Computed values

Crystal  Space group  System  observed  Functional  Theoretical E_g [eV]
Cs2AgBiBr6  Fm-3m  at 6 GPa  Cs2AgBiBr6 (double perovskite, Fm-3m): band gap = 2.19 eV (earlier high-pressure experiment)  DFT (PBEsol)  0.82